Hg1 P4 (space group P4<sub>1</sub>2<sub>1</sub>2, No. 92) by PBEsol → V/N 20.5 Å3/atom
ScGaB2N4 (space group Amm2), +1% uniaxial strain along [010] by AM05 → V/N 9.0 Å3/atom
La2 O10 Ti3 Zn1 (space group I-4m2, No. 119) by SevenNet-l3i5 (machine-learned potential) → V/N 12.7 Å3/atom
chromium(III) nitride (space group I4/mmm, No. 139) by CHGNet 0.3.0 (machine-learned potential) → V/N 9.0 Å3/atom [experiment: CrN (Fm-3m): volume 8.92 Å³/atom (diffraction)]
C1 Mo4 N3 Zr8 (space group P-3m1, No. 164) by PBEsol → V/N 15.6 Å3/atom
HCrO2 (space group Pm), +2.4% uniaxial strain along [001] by SevenNet-l3i5 (machine-learned potential) → V/N 9.2 Å3/atom [experiment: unstrained HCrO2 (Pmn21): volume 7.82 Å³/atom (diffraction)]
silicon(IV) oxide (space group P2<sub>1</sub>2<sub>1</sub>2<sub>1</sub>, No. 19), under biaxial strain of -0.75% in the (100) plane by Vashishta (force field) → V/N 13.4 Å3/atom [experiment: unstrained SiO2 (P212121): volume 15.57 Å³/atom (diffraction)]
ordered Hf<sub>0.5</sub>Zr<sub>0.25</sub>Ti<sub>0.25</sub>O<sub>2</sub> (space group I-42m, No. 121), uniaxial [110] strain of +2% by PBEsol → V/N 10.7 Å3/atom
ordered Sc<sub>0.25</sub>Ga<sub>0.5</sub>Al<sub>0.25</sub>N (space group P-42m, No. 111), under biaxial strain of +1% in the (001) plane by PET-OMAD-S (machine-learned potential) → V/N 11.9 Å3/atom
BiSb3Te6 (space group R3m) by LDA → V/N 31.4 Å3/atom
Ge2 Ni1 Si2 V1 (space group F222, No. 22) by PBE → V/N 13.9 Å3/atom
germanium by PBEsol → V/N 22.9 Å3/atom [experiment: volume 22.63 Å³/atom (298 K, diffraction)]
hafnium dioxide (space group P4<sub>2</sub>/nmc, No. 137) by MACE-MPA-0 (machine-learned potential) → V/N 11.3 Å3/atom [experiment: HfO2 (P21/c): volume 11.53 Å³/atom (diffraction)]
Hf1 Si4 W1 (space group C2/m, No. 12) by LDA → V/N 14.3 Å3/atom
Cl4 Cu1 In1 (space group Cmmm, No. 65), under an applied pressure of 6 GPa by PBE+D3 → V/N 20.6 Å3/atom
ordered Ge<sub>0.5</sub>Sn<sub>0.5</sub>S<sub>0.5</sub>Se<sub>0.5</sub> (space group R3m, No. 160) by PBEsol → V/N 22.7 Å3/atom
Ir1 Pt1 Si2 (space group P2<sub>1</sub>/m, No. 11) by SevenNet-l3i5 (machine-learned potential) → V/N 15.1 Å3/atom
O6 Si1 Ti2 (space group C2, No. 5) by MACE-MPA-0 (machine-learned potential) → V/N 17.3 Å3/atom
Bi2 O6 Pb1 Sn1 (space group R3, No. 146), under biaxial strain of +1% in the (10-10) plane by LDA → V/N 15.2 Å3/atom
aluminium (space group P6/mmm, No. 191) by PBEsol → V/N 16.8 Å3/atom [experiment: Al (Fm-3m): volume 16.60 Å³/atom (diffraction)]
Mo2 N7 W5 (space group P-6m2, No. 187), uniaxial [0001] strain of +2% by PET-OMat-S (machine-learned potential) → V/N 10.4 Å3/atom
Zn3InGaO6 (space group R3m) by SevenNet-l3i5+D3(BJ) (machine-learned potential) → V/N 12.4 Å3/atom
ordered Cd<sub>0.2</sub>Zn<sub>0.8</sub>Se (space group I-4m2, No. 119), uniaxial [110] strain of -0.8% by PET-OMat-S (machine-learned potential) → V/N 24.7 Å3/atom
NiAs-type molybdenum mononitride (space group P6<sub>3</sub>/mmc, No. 194), uniaxial [11-20] strain of +1.5% by PET-OMat-S (machine-learned potential) → V/N 10.1 Å3/atom [experiment: unstrained MoN (P63mc): volume 10.01 Å³/atom (diffraction)]
Al1 B1 N1 P1 (space group P-6m2, No. 187) by PET-OMAD-S+D3(BJ) (machine-learned potential) → V/N 13.8 Å3/atom
ordered CdS<sub>0.5</sub>Se<sub>0.25</sub>Te<sub>0.25</sub> (space group Pmmm, No. 47) by r2SCAN → V/N 23.1 Å3/atom
chalcopyrite copper indium selenide (space group I-42d, No. 122) by PET-OMAD-S (machine-learned potential) → V/N 24.1 Å3/atom [experiment: volume 24.30 Å³/atom (293 K, diffraction)]
ordered Ga<sub>0.75</sub>Al<sub>0.25</sub>N (space group P-43m, No. 215), uniaxial [111] strain of -1% by PET-OMAD-S (machine-learned potential) → V/N 11.1 Å3/atom
wurtzite beryllium telluride by PBE → V/N 22.7 Å3/atom
cadmium(II) telluride, uniaxial [001] strain of +1.2% by PBE+D3(BJ) → V/N 35.2 Å3/atom [experiment: unstrained CdTe (F-43m): volume 34.01 Å³/atom (diffraction)]
Cr1 Mo2 N5 Si2 (space group R3m, No. 160) by PBEsol (remark: not the ground state) → V/N 8.7 Å3/atom
Na1 Sb2 (space group Fd-3m, No. 227) by PBEsol → V/N 29.4 Å3/atom